First-principles data

formula & space group & system & theory & remark & result & measured \\
\hline
CrHfCN & Cm & - & N12 & - & maximum atom-resolved spin moment 2.103 μ_B & - \\
Fe2TlSe2 & I4/mmm & - & DFT (r2SCAN) & - & maximum atom-resolved spin moment 3.263 μ_B & - \\
beta-Al2TiO5 & Cmcm & Ni substituting for Al, 12.5% Ni & MS1 & doubtful: the result may owe much to the strain of another method's geometry & maximum atom-resolved spin moment 0.908 μ_B & - \\
MoO2 (molybdenum dioxide) & Fm-3m & - & hybrid DFT (HSE06) & - & maximum atom-resolved spin moment 1.459 μ_B & - \\
NiV2O6 (nickel metavanadate) & Amm2 & (010) facet, thickness t = 8.0 Å & HSEsol & - & maximum atom-resolved spin moment 1.724 μ_B & - \\
PuBr3 & Cmcm & sheet, 2 layers & rVV10+SOC & - & maximum atom-resolved spin moment 4.732 μ_B; maximum absolute m_orb over all atomic sites 2.932 μ_B & - \\
K2TlFeO4 & I-4 & - & DFT-PBEsol & not the ground state & maximum atom-resolved spin moment 3.715 μ_B & - \\
Ag5Bi2O6 & P-31m & Mn atom occupying an Ag lattice site (3-fold site), substituted fraction x = 1/15 & DFT (r2SCAN) & doubtful: two programs disagree under PBEsol & maximum atom-resolved spin moment 2.371 μ_B & - \\
ordered Ga0.75Al0.25P & P3m1 & neutral vacancy on the Ga sublattice (site 6 of 6), 48 atoms per supercell & vdW-DF2 & - & maximum atom-resolved spin moment 0.278 μ_B & - \\
AgMnSe2 & R3m & (11-20) facet, thickness t = 7.3 Å & hybrid DFT (HSE06) & not the ground state & maximum atom-resolved spin moment 4.181 μ_B & - \\
BaRuO4F & C2/m & - & WC & - & maximum atom-resolved spin moment 0.483 μ_B & - \\
Sc2Co3Al & P6_3/mmc & (10-10) facet, thickness t = 8.7 Å & DFT (r2SCAN) & - & maximum atom-resolved spin moment 1.748 μ_B & - \\
AgCuF6 & R-3 & (11-20) surface, 7.9 Å film & PBEsol+U & - & maximum atom-resolved spin moment 0.001 μ_B & - \\
MnCo3 & R-3m & (0001) facet, thickness t = 9.9 Å & DFT-PBEsol & doubtful: the cells may be in different spin or electronic states, so their differences needn't come from the stated change & maximum atom-resolved spin moment 2.403 μ_B & - \\
PdCuF6 & R-3 & Au atom occupying a Cu lattice site, substituted fraction x = 1/4 & vdW-DF-C09 & - & maximum atom-resolved spin moment 0.603 μ_B & - \\
W4ReS9Te & Cm & - & HSE06+D3(BJ) & - & maximum atom-resolved spin moment 0.712 μ_B & - \\
Li4NbFe3O12 & P2 & - & DFT (r2SCAN) & not the ground state & maximum atom-resolved spin moment 2.360 μ_B & - \\
MgMoF5 & C2/c & - & TASK & not the ground state & maximum atom-resolved spin moment 2.709 μ_B & - \\
MnWO4 (manganese tungstate) & P-1 & - & HISS & - & maximum atom-resolved spin moment 4.338 μ_B & MnWO4 (wolframite, monoclinic P2/c): ordered moment 4.5 μB (for Mn, 9 K, neutron diffraction) \\
Pb2SO4F2 & C2/c & Se substituting for F, 1 in 8 & hybrid DFT (HSE06) & doubtful: two programs disagree under PBEsol & maximum atom-resolved spin moment 0.662 μ_B & - \\
LaSi2TaO8 & I-4 & neutral Si interstitial, 24 atoms per supercell & DFT (LDA) & doubtful: a missing or small moment may come from starting with too little spin, or none & maximum atom-resolved spin moment 0.001 μ_B & - \\
ordered AlP0.125As0.375Sb0.5 & Pm & neutral vacancy on the Al sublattice (site 5 of 8), 32 atoms per supercell & DFT-PBEsol & - & maximum atom-resolved spin moment 0.143 μ_B & - \\
RbAmO2F2 & R-3m & (11-20) surface, 4.2 Å film & HSE12s & - & maximum atom-resolved spin moment 3.510 μ_B & - \\
SrMnF6 & R-3m & (11-20) facet, thickness t = 10.7 Å & DFT (r2SCAN) & - & maximum atom-resolved spin moment 2.561 μ_B & - \\